Simulation summary

1. PdAg$_{2}$GaF$_{6}$ in P-1, No. 2, neutral He at an interstitial site, supercell of 30 atoms: r2SCAN maximum host-atom displacement 0.421 Å
2. Co$_{5}$Ni$_{4}$Cu$_{3}$ in Cm, No. 8: r2SCAN net spin moment 1.01 Bohr magnetons per atom
3. In$_{2}$GaAlO$_{6}$ in P1, No. 1, neutral In vacancy (4-fold site), supercell of 30 atoms: r2SCAN+D3(BJ) (remark: doubtful: the moment doesn't fit the electron count, so bands are partly filled on this k-mesh) calculated width of the largest electronic gap close to E$_{F}$ 0.674 eV, calculated gap between the highest occupied and lowest unoccupied levels 0.000 eV
4. zircon-type scandium arsenate(110) surface in I4$_{1}$/amd, No. 141, 9.5-Å-thick slab: WC electron affinity χ 4.37 eV
5. InGaSeTe in P6$_{3}$mc, No. 186, 2D sheet, 1 monolayer: HSE06+D3 calculated smallest direct gap 2.486 eV
6. CrB-type scandium monosilicide, Au-for-Sc substitution, substitution level 1/14: r2SCAN+rVV10 average DOS within approximately ±0.4 eV of the Fermi level 0.473 states/eV per atom
7. Fe$_{2}$Hf$_{3}$Si$_{4}$(010) surface in C2/m, No. 12, 3.9-Å-thick slab: PBEsol+DMFT maximum dynamically screened moment of a d shell in the paramagnetic state 1.742 Bohr magnetons, max. instantaneous d moment 2.239 Bohr magnetons
8. ScIn$_{2}$AlGaN$_{5}$ in Cm, No. 8: HSE06 crystal density 5.531 g/cm^3, avg. NN distance r$_{NN}$ 1.995 Å, lattice constant a 11.02 Å, b-axis length 3.338 Å, cell length c 8.248 Å, angle β between the conventional lattice vectors a and c 119.1 degrees
9. Bi$_{4}$Se$_{2}$S in C2/m, No. 12: r2SCAN+D3(BJ) lattice constant a 7.320 Å, b-axis length 4.226 Å, cell length c 13.76 Å, crystal density 8.133 g/cm^3, avg. NN distance r$_{NN}$ 2.926 Å, mean nearest-neighbour (NN) distance of selenium for a coordination number of 3 2.876 Å [expt.: Bi4Se2S (laitakarite, R-3m): density = 8.28 g/cm³]
10. HfTi$_{2}$AlN(110) surface in Cmcm, No. 63, 8.9-Å-thick slab: HSE06 (remark: doubtful: it includes the strain energy of another functional's geometry) surface energy 2.46 J/m2
11. rock salt potassium bromide in Fm-3m, No. 225: PBEsol+D3(BJ) average volume per atom 33.1 Å3/atom [expt.: volume = 35.94 Å³/atom (diffraction)]
12. Ru$_{4}$Ag$_{2}$CuNi$_{5}$ in Cm, No. 8: PET-OMat-S (machine-learned potential) K$_{0}$ 176 GPa
13. CoSn$_{8}$(10-10) surface in P-62m, No. 189, 6.9-Å-thick slab: HSE06 work function Φ 4.14 eV
14. MgSc$_{2}$In in Pmmm, No. 47, neutral Mg self-interstitial, pure-element reservoirs, 32-atom supercell: AM05 (remark: doubtful: it includes the strain energy of another functional's geometry) formation enthalpy 2.77 eV
15. In$_{3}$Ga$_{3}$Al$_{2}$As$_{8}$ in R3m, No. 160, neutral As vacancy (site 4 of 8), supercell of 64 atoms: HSE06 (remark: doubtful) total spin moment m$_{s}$ of the cell 0.500 Bohr magnetons, largest local magnetic moment (spin contribution) 0.065 Bohr magnetons
16. La$_{2}$AgCu(110) surface in Pmc2$_{1}$, No. 26, 11.0-Å-thick slab: PBEsol calculated band-gap energy 0.00 eV
17. ordered ZnS$_{0.6}$Se$_{0.4}$ in Imm2, No. 44: HSE06 calculated band-gap energy 2.88 eV
18. LaCoC(010) surface in P2$_{1}$/c, No. 14, 9.4-Å-thick slab: PBEsol surface energy 1.57 J/m2
19. Ca$_{2}$C$_{2}$At in C2/c, No. 15: HSE06 average DOS within approximately ±0.2 eV of the Fermi level 0.413 states/eV per atom
20. Si$_{2}$CGe in C2/m, No. 12: r2SCAN-L average DOS within approximately ±0.2 eV of the Fermi level 0.105 states/eV per atom
21. h-ditungsten trinitride: optB88-vdW average DOS within approximately ±0.4 eV of the Fermi level 0.404 states/eV per atom
22. inverse Heusler Fe$_{2}$CoGe, Mo-for-Ge substitution, x_Mo = 12.5%: WC average DOS within approximately ±0.4 eV of the Fermi level 0.650 states/eV per atom, spin polarization near E$_{F}$ -7.91 %, total spin moment m$_{s}$ of the cell 42.05 Bohr magnetons, largest local magnetic moment (spin contribution) 2.812 Bohr magnetons
23. TaV$_{2}$Ga in P4/mmm, No. 123: PET-OMAD-S (machine-learned potential) elastic stiffness c44 69.73 GPa, Hill-averaged Poisson ratio 0.324
24. Co$_{13}$Ga$_{3}$ in Amm2, No. 38: PBEsol average DOS within approximately ±0.4 eV of the Fermi level 1.170 states/eV per atom, spin polarization near E$_{F}$ -53.91 %, largest local magnetic moment (spin contribution) 1.686 Bohr magnetons
25. Pt$_{3}$S$_{3}$Te$_{2}$Se in Cm, No. 8: r2SCAN+D3(BJ) mean nearest-neighbour (NN) distance of selenium for a coordination number of 3 2.579 Å, mean nearest-neighbour (NN) distance of tellurium for a coordination number of 3 2.629 Å
26. Ti$_{16}$Al$_{15}$Ge in I4/mmm, No. 139: AM05 average DOS within approximately ±0.4 eV of the Fermi level 0.880 states/eV per atom
27. orthorhombic lanthanum titanium trioxide in Pnma, No. 62: r2SCAN lattice constant a 5.604 Å, b-axis length 7.883 Å, cell length c 5.560 Å, crystal density 6.348 g/cm^3, avg. NN distance r$_{NN}$ 2.100 Å, shortest interatomic distance 2.002 Å [expt.: a = 5.607, b = 7.918, c = 5.625 Å (orthorhombic GdFeO3-type perovskite, 298 K, Pnma setting, diffraction, on the paper's own axes)]
28. TiAg$_{4}$ in Immm, No. 71: LDA average volume per atom 15.8 Å3/atom
29. NaTmS$_{2}$O$_{8}$ in P2$_{1}$/m, No. 11: r2SCAN net spin moment 0.17 Bohr magnetons per atom
30. baddeleyite-type TiO2 in P21/c, (010) surface, 9.7 Å film: HSE06 valence band maximum below the vacuum level 4.95 eV [expt.: TiO2 (phase not stated): ionisation energy = 7.3 eV]
31. MgSn3Zn4O8 in Pm: r2SCAN calculated width of the largest electronic gap close to E$_{F}$ 2.114 eV, calculated gap between the highest occupied and lowest unoccupied levels 2.114 eV
32. LaLuSc$_{2}$O$_{6}$ in Imm2, No. 44, Mg-for-Sc substitution, substitution level 1/6: r2SCAN total spin moment m$_{s}$ of the cell 0.966 Bohr magnetons, largest local magnetic moment (spin contribution) 0.197 Bohr magnetons